Simulation summary

* Al1 Ge2 La2 Pt1 in Pc, No. 7: BEEF-vdW V/N 23.8 Å^3/atom
* stannite-type Cu2ZnSiTe4: DFT (PBEsol) V/N 26.0 Å^3/atom
* As4 B4 Ga1 Sb1 in Imm2, No. 44: PET-MAD-S 1.6 (machine-learned potential) V/N 16.1 Å^3/atom
* In3 O6 Sc1 in R-3, No. 148: DFT (PBEsol) V/N 12.8 Å^3/atom
* Ba1 Cu1 O4 in P-1, No. 2: HSE06 hybrid DFT V/N 14.5 Å^3/atom
* 2H-Si: WC V/N 20.3 Å^3/atom [lab value: Si (Fd-3m): volume = 20.02 Å³/atom (300 K, diffraction)]
* Co1 P1 Se1 in P213, No. 198: r2SCAN meta-GGA V/N 14.5 Å^3/atom
* CaAgPO4 in I-4: HSE06 hybrid DFT V/N 16.8 Å^3/atom
* AlB2-type YB2: r2SCAN meta-GGA V/N 12.1 Å^3/atom [lab value: volume = 11.98 Å³/atom (diffraction)]
* CaMgAg2 in C2/m: DFT (PBEsol) V/N 22.0 Å^3/atom
* Al1 In3 P1 Sb3 in Amm2, No. 38: MS-PBEl V/N 31.6 Å^3/atom
* Fe1 V5 in Cmmm, No. 65: DFT (PBEsol) V/N 12.3 Å^3/atom
* BaCaAs2 in P-6m2: HSE06 hybrid DFT V/N 31.5 Å^3/atom
* Na2InSbI3Br3 in P1: MACE-MPA-0 (machine-learned potential) V/N 39.5 Å^3/atom
* As1 B2 Ga2 N2 Sb1 in Cm, No. 8: r2SCAN meta-GGA V/N 13.9 Å^3/atom
* S2 Se1 Sn5 Te2 in C2/m, No. 12: r2SCAN meta-GGA V/N 28.1 Å^3/atom
* RbCdBiI6 in P312, at 6 GPa: DFT (PBEsol) V/N 35.6 Å^3/atom
* 2H-NbSe2, (0001) plane strained biaxially by +4.5%: rVV10 V/N 24.6 Å^3/atom [lab value: unstrained NbSe2 (P63/mmc): volume = 21.44 Å³/atom (diffraction)]
* S4 Te1 Zn5 in R3m, No. 160, at 3 gigapascals: DFT (PBEsol) V/N 20.0 Å^3/atom
* C1 O1 Ta2 in P-3m1, No. 164: DFT-LDA V/N 10.9 Å^3/atom
* Cr3 Ge1 in Pm-3n, No. 223: HSE06 hybrid DFT V/N 11.5 Å^3/atom
* In2BNP2 in Cm: DFT (PBEsol) V/N 16.8 Å^3/atom
* LiAgAt2 in P3m1: r2SCAN meta-GGA V/N 37.6 Å^3/atom
* Al2 As5 Ga2 In1 in Cm, No. 8, (010) plane strained biaxially by -2.4%: DFT (PBEsol) V/N 23.0 Å^3/atom
* S4 Se2 Ti3 in C2/m, No. 12: r²SCAN+D3(BJ) V/N 20.1 Å^3/atom
* cubic HgTe in F-43m, No. 216: PET-OMAD-S (machine-learned potential) V/N 34.7 Å^3/atom [lab value: volume = 34.01 Å³/atom (diffraction)]
* NiAs-type SnCu in P63/mmc, +2.4% biaxial strain in the (10-10) plane: TM V/N 18.4 Å^3/atom [lab value: unstrained SnCu (P63/mmc): volume = 19.33 Å³/atom (diffraction)]
* Te2Se in P63mc: PET-OMat-S+D3(BJ) (machine-learned potential) V/N 29.2 Å^3/atom
* HfZrPtSe6 in P3m1, +0.5% biaxial strain in the (0001) plane: sX-LDA V/N 23.0 Å^3/atom
* Cd2ZnS2Te in Imm2: PET-OMAD-S (machine-learned potential) V/N 25.7 Å^3/atom
* Cd1 Hg1 Mg1 Te3 in Cm, No. 8: DFT-LDA V/N 32.9 Å^3/atom
* La2 Ni1 P2 in I4/mmm, No. 139, (100) plane strained biaxially by +1.5%: r2SCAN meta-GGA V/N 25.4 Å^3/atom